DFT results

Crystal	Space group	System	experimental value	Theory	Remark	Result
monteponite (cadmium(II) oxide)	-	-	static permittivity = 22	HSEsol	-	static k value 17
BaCu2GeS4	P3121	on the r2SCAN structure	band gap = 2.47 eV (powder)	DD-RSH-CAM with spin-orbit coupling	-	theoretical minimum direct energy gap 3.13 eV
delafossite CoPdO2	R-3m	-	-	r2SCAN0	-	elastic tensor component C33 696 GPa; elastic tensor component C44 66.8 GPa; elastic tensor component C66 114 GPa
cubic Laves phase LuIr2	-	-	volume = 17.18 Å³/atom (diffraction)	optB86b-vdW	-	cell volume per atom 17 A^3/atom
La2O2(SO4)	C2/c	-	-	rev-vdW-DF2	-	cell volume per atom 14 A^3/atom
Tm2S3	Ia-3	on the r2SCAN structure	Tm2S3 (cubic): band gap = 2.43 eV	PBEsol with ACBN0's U's	4f levels left out	theoretical band gap Eg 3.5 eV
C40 niobium disilicide	-	-	volume = 14.60 Å³/atom (diffraction)	vdW-DF-cx	-	cell volume per atom 15 A^3/atom
Ca2CuO3	Immm	-	-	PBE+D3	in its own antiferromagnetic order	magnetization M 0.0 μB/atom
cesium silver antimony chloride double perovskite	No. 225	cell and ions relaxed in r2SCAN+rVV10	-	HISS	-	theoretical minimum direct energy gap 3.67 eV
potassium metasilicate	No. 14	-	-	HSE06 hybrid DFT	it relaxed far from the starting structure	theoretical band gap Eg 5.4 eV
strontium	No. 225	-	volume = 56.32 Å³/atom (diffraction)	revPBE+D3	-	cell volume per atom 53 A^3/atom
chalcostibite copper antimony disulfide	No. 62	-	-	DFT (PBE)	the highest polar mode's	TO phonon frequency at Γ 321 cm-1
CrB-type niobium monoboride	-	-	volume = 11.39 Å³/atom (diffraction)	B3LYP	-	cell volume per atom 12 A^3/atom
Y2Mo4O15	No. 14	using the r²SCAN-relaxed structure	optical gap = 3.5 eV (roughly, from a Tauc plot for an indirect gap, at an unstated temperature, by diffuse reflectance, on a powder)	HSE06 hybrid DFT	-	theoretical band gap Eg 4.8 eV
Cs2AgF4	No. 64	-	-	B3LYP	-	theoretical minimum direct energy gap 3.46 eV
InSb2S4Cl	No. 12	-	a = 19.877, b = 3.852, c = 11.484 Å (293 K, X-ray diffraction, on the paper's own axes)	HSE06 hybrid DFT	-	cell parameter a 20.495 Å; b lattice parameter 3.847 Å; c-axis length 12.001 Å; angle β between lattice vectors a and c 120.04 degrees